Calculated properties

| Compound | Symmetry | Case | experimental value | Theory | Remark | Result |
|---|---|---|---|---|---|---|
| (112̄0)-oriented hexagonal NiFe surface | P6̄m2 | 7.4 Å thick layer | - | PBEsol | - | largest spin moment on one atom 2.942 μB |
| Nb2C | P-3m1 | (11-20) surface, 12.5 Å film | - | PET-OMat-S (machine-learned potential) | - | surface energy 2.88 J/m2 |
| hexagonal BaSrH₃NSe₆ | P6̄2c | - | - | r2SCAN | doubtful: the cell and its end members may not have kept one structure | energy of mixing from Ba2H3NSe6 and Sr2H3NSe6 in the P-62m structure 5.874 meV/atom |
| tetragonal CdHgBr₄ | P4̄m2 | point defect Ag_Cd, +2% (001) epitaxial strain, dopant fraction 1/4 | - | PBE | doubtful: it includes the strain energy of another functional's geometry | substitution energy 2.50 eV |
| trigonal Si₃C | P3m1 | point defect N_C, 1-in-9 replacement | - | PBEsol | - | substitution energy -0.30 eV |
| tetragonal Si₃GeSn₂ | I4̄m2 | - | - | PET-MAD-S 1.6 (machine-learned potential) | - | shear modulus (Hill average) 35.22 GPa; Young's modulus (Hill average) 89.34 GPa; elastic constant C11 113.5 GPa; elastic constant C12 31.14 GPa; elastic constant C13 47.73 GPa; elastic constant C33 98.06 GPa |
| (010)-oriented orthorhombic Li₂AgCl₃ surface | Immm | 13.1 Å thick layer | - | revPBE | - | electron affinity 2.49 eV |
| triclinic Y₄Ti₃NiO₁₂ | P1̄ | - | - | PBE | not the ground state | volume 11.6 Å³/atom |
| monoclinic TiAl₃ | C2/m | neutral point defect Ti_Al (next to 7 Al and 5 Ti), 24-atom supercell | - | PBEsol | - | density of states within about 0.4 eV of the Fermi level 0.678 states/eV per atom |
| monoclinic SnSSe | Cm | - | SnSSe (alloy, P-3m1): band gap = 1.59 eV (nanostructure, diffuse reflectance) | LDA | doubtful | calculated widest gap near the Fermi level 0.609 eV; calculated gap between filled and empty levels 0.609 eV |
| (100)-oriented orthorhombic W₃Ge₂Si₄ surface | Fmm2 | 6.9 Å thick layer | - | PBEsol | - | surface energy 2.31 J/m2 |
| trigonal WMo₃Se₅Te₃ | P3m1 | neutral point defect Se_Te (site 1 of 3), 36-atom supercell | - | rev-vdW-DF2 | - | mean outward shift of the defect site's first shell of neighbours -0.050 Å; largest shift of a host atom 0.052 Å |